Simulation summary

## MgZnSe2 (space group P3m1)
HSE06@PBE results
calculated band gap E_g: 2.47 eV

## ordered Cd0.5Zn0.5Ge2O5 (space group Amm2)
DFT (PBEsol) results
calculated band gap E_g: 1.29 eV

## Ta2NbPC2 (space group Pm)
DFT (PBEsol) results
calculated band gap E_g: 0.00 eV

## ScGe2SbTe5 (space group P3m1), -3% biaxial strain in the (0001) plane
hybrid DFT (HSE06) results
calculated band gap E_g: 0.46 eV

## ordered Hf0.5Zr0.5O2 (space group P2_1/m)
HSE06@PBE results
calculated band gap E_g: 6.25 eV

## AuCuSn2 (space group P3m1), -1.2% biaxial strain in the (0001) plane
DFT (r2SCAN) results
calculated band gap E_g: 0.00 eV

## rutile hafnium oxide, at 12 gigapascals
GW (G0W0@PBE) results
calculated band gap E_g: 5.65 eV
measured: HfO2 (monoclinic, P21/c) at ambient pressure: band gap = 5.7 eV

## In3AlGa2P6 (space group P31m), +1% biaxial strain in the (0001) plane
HSE06@PBE results
calculated band gap E_g: 1.66 eV

## L12 Co3Pt
DFT (PBEsol) results
calculated band gap E_g: 0.00 eV

## GeSi2 (space group Imm2), at 2 gigapascals
r2SCANh results
calculated band gap E_g: 1.17 eV

## ZrSn3S8, 2D form, -2.4% in-plane biaxial strain
DFT (LDA) results
calculated band gap E_g: 0.56 eV

## marcasite-type OsAs2
GW (G0W0@PBEsol) results
calculated band gap E_g: 1.00 eV
measured: band gap = 0.9 eV (powder, 300 K, optical reflectance)

## Bi3SbTe6 (space group Cm), -2% biaxial strain parallel to (100)
PBE+D3(BJ) results
calculated band gap E_g: 0.25 eV

## Ag5FBr4 (space group I4/mmm)
LAK results
calculated band gap E_g: 0.85 eV

## Sn3S5Se (space group P3m1)
PBE+D3(BJ) results
calculated band gap E_g: 0.77 eV

## fluorite-type SiO2 (space group Fm-3m)
GW (G0W0@PBE) results
calculated band gap E_g: 3.34 eV
measured: SiO2 (phase not stated): band gap = 9.0 eV (indirect)

## MgCd2Zn3O6 (space group Cm), ε_biax = +3.6% in the (100) plane, all other strains zero
DFT (r2SCAN) results
calculated band gap E_g: 0.93 eV

## TaNbO5 (space group I4mm)
DFT (PBE) results
calculated band gap E_g: 1.21 eV

## ZrSiC2 (space group P3m1)
hybrid DFT (HSE06) results
calculated band gap E_g: 0.54 eV

## Sr2HfSnO6 (space group I4/m)
HSE06@PBE results
calculated band gap E_g: 5.97 eV

## ordered In0.5Ga0.5As0.5Sb0.5 (space group Pmm2)
mBJ results
remark: doubtful: so small a gap may close between the k-points
calculated band gap E_g: 0.07 eV

## ordered CuIn0.5Ga0.5O2 (space group P-3m1), ε = +1.5% along [0001], all other strain components zero
GW (G0W0@PBE) results
calculated band gap E_g: 1.47 eV

## rutile magnesium fluoride (space group P4_2/mnm), -1.2% biaxial strain parallel to (001)
hybrid DFT (HSE06) results
calculated band gap E_g: 9.43 eV
measured: unstrained MgF2 (P42/mnm): band gap = 12.4 eV (reflectance)

## Pb2HfNbO6 (space group P4/mmm), -1% [100] uniaxial strain
DFT (LDA) results
calculated band gap E_g: 0.00 eV